L10 NiFe(110) surface, 8.7 Å thick film / WC / net magnetic moment μ: 1.68 μB/atom
Al<sub>2</sub>NP in R-3m, O<sub>i</sub><sup>0</sup>, periodic cell with 28 atoms / DFT-PBE / D(E) averaged from about 0.4 eV below to about 0.4 eV above E<sub>F</sub>: 0.141 states/eV per atom
Ni2CuZn3 in P4/mmm / DFT-PBEsol / D(E) averaged from about 0.2 eV below to about 0.2 eV above E<sub>F</sub>: 0.354 states/eV per atom / VRH shear modulus G: 50.88 GPa / VRH Young's modulus: 137.7 GPa / elastic constant C<sub>11</sub>: 221.5 GPa / elastic constant C<sub>12</sub>: 101.1 GPa / elastic constant C<sub>13</sub>: 149.4 GPa
ZrAl3 in C2/m, Ta substituting for Zr, 1 in 8 / AM05 / D(E) averaged from about 0.4 eV below to about 0.4 eV above E<sub>F</sub>: 0.283 states/eV per atom
Sb2Se3 in Pnma / PBE+D3(BJ) / formation energy per atom: -0.26 eV/atom; vs experimental value: formation enthalpy -30.5 kcal/mol (298 K, high-temperature calorimetry)
orthorhombic PdSe<sub>2</sub>(100) surface, 15.8 Å thick film / DFT (LDA) (remark: doubtful: it includes the strain energy of another functional's geometry) / E<sub>surf</sub>: 0.65 J m-2
6H-ZnS, As<sub>S</sub> (site 2 of 3), substituted fraction x = 1/18 / DFT-PBE / energy of substitution: 2.49 eV
NiMg in Pm-3m / SevenNet-l3i5 (machine-learned potential) / formation energy per atom: -0.15 eV/atom
beta-TaNO in P21/c, (001) surface, 10.3 Å film / PBE0@PBE / electron affinity (EA): 4.25 eV
CuGa<sub>2</sub>SiN<sub>4</sub> in P-6m2 / DFT-PBE (remark: doubtful: it includes the strain energy of another functional's geometry) / formation energy per atom: -0.13 eV/atom
MgHgZn3S5 in R3m / DFT-PBEsol / hole eff. mass (directional harmonic avg.): 0.452 m₀
In<sub>2</sub>O<sub>3</sub> in C2/m / DFT (LDA) / calculated band gap E<sub>g</sub>: 0.64 eV; vs experimental value: In2O3 (Ia-3): band gap 2.8 eV (indirect)
InGaSSe in P63mc, sheet, 1 layer / MACE-MPA-0+D3(BJ) (machine-learned potential) / cleaving energy: 0.32 J m-2
CuPt-ordered InAlP2 in R3m / HSE06@PBE / calculated direct band gap: 2.402 eV; vs experimental value: Al0.5In0.5P (alloy, F-43m): smallest direct gap 2.61 eV (film, 6e+17 carriers per cm³, p-type cladding layer in laser structure, photoreflectance)
RhCo in C2/m / DFT-PBEsol (remark: without LO-TO splitting) / top zone-centre optical mode: 295 1/cm
orthorhombic BaPbO<sub>3</sub> / DFT-PBEsol / calculated widest DOS gap near the Fermi level E<sub>F</sub>: 0.245 eV / calculated gap between the highest occupied and lowest unoccupied levels: 0.245 eV
Sr<sub>4</sub>Sn<sub>2</sub>BiSbP<sub>4</sub> in I4mm / r2SCAN+SOC / D(E) averaged from about 0.4 eV below to about 0.4 eV above E<sub>F</sub>: 0.231 states/eV per atom / mixing energy relative to Sr<sub>2</sub>SnBiP<sub>2</sub> and Sr<sub>2</sub>SnSbP<sub>2</sub> in the P4mm structure: 1.501 meV per atom
B<sub>2</sub>NP(11-20) surface in R3m, 5.8 Å thick film / DFT-PBE (remark: doubtful: it includes the strain energy of another functional's geometry) / E<sub>surf</sub>: -0.04 J m-2
Ti2NbN3 in I4/mmm / PET-MAD-S 1.6 (machine-learned potential) / bulk modulus: 267 GPa
RhGe in Pnma / PET-OMat-S (machine-learned potential) / cell volume per atom: 15.5 Å³ per atom; vs experimental value: volume 15.01 Å³/atom (diffraction)
PtGa<sub>2</sub> in I4/mmm, Zn<sub>Ga</sub>, doped with 12.5% zinc and biaxially strained by -0.8% in the (001) plane / DFT-PBE / D(E) averaged from about 0.4 eV below to about 0.4 eV above E<sub>F</sub>: 0.379 states/eV per atom
NiAs-type FeTe(11-20) surface, 8.0 Å thick film / DFT-PBEsol / E<sub>surf</sub>: 0.94 J m-2
HfZr<sub>2</sub>TiO<sub>8</sub> in Pm, Vac<sub>Zr</sub><sup>0</sup> (site 2 of 2), periodic cell with 24 atoms / DFT-PBEsol / avg. 1NN radial relaxation around the defect (+ outward, − inward): 0.131 Å / maximum atomic displacement in the host lattice: 0.358 Å
Sc<sub>2</sub>In<sub>2</sub>GaN<sub>5</sub> in R3m, Vac<sub>In</sub><sup>0</sup> (site 2 of 2), periodic cell with 30 atoms / DFT-PBEsol (remark: doubtful: the moment doesn't fit the electron count, so bands are partly filled on this k-mesh) / calculated widest DOS gap near the Fermi level E<sub>F</sub>: 1.267 eV / calculated gap between the highest occupied and lowest unoccupied levels: 0.000 eV
GaAlNAs in R3m, (11-20) surface, 3.6 Å film / PBE+D3 (remark: doubtful: it includes the strain energy of another functional's geometry) / E<sub>surf</sub>: 0.39 J m-2
GeSiO4 in P21, (001) surface, 21.1 Å film / HSE06@PBE / electron affinity (EA): 4.69 eV
InAl<sub>2</sub>Ga<sub>3</sub>N<sub>6</sub> in Cm / PBE+D3(BJ) (remark: doubtful: it includes the strain energy of another functional's geometry) / formation energy per atom: -0.73 eV/atom
HfTi<sub>2</sub>GeO<sub>8</sub> in Cmm2, Vac<sub>Ti</sub><sup>0</sup> (site 2 of 2), 24-atom supercell, elemental reference states / revPBE (remark: doubtful: it includes the strain energy of another functional's geometry) / E<sub>f</sub>: 14.40 eV
Ga<sub>4</sub>TeSe<sub>3</sub> in P2/m, 2D form, 2-layer stack / PBE+D3(BJ) / average nearest-neighbor distance: 2.490 Å / distance between the outermost atomic planes: 13.08 Å / average interlayer distance d: 8.246 Å
Ti<sub>4</sub>C<sub>3</sub>N in R-3m / DFT-PBE / lattice constant a: 3.050 Å / cell parameter along the c axis: 29.86 Å
Zintl phase NaTl(001) surface, 5.8 Å thick film / r2SCAN+SOC (remark: doubtful) / D(E) averaged from about 0.2 eV below to about 0.2 eV above E<sub>F</sub>: 0.725 states/eV per atom
Ga<sub>3</sub>PAsSb(010) surface in Cm, 4.1 Å thick film / r2SCAN+D3(BJ) / electron affinity (EA): 3.74 eV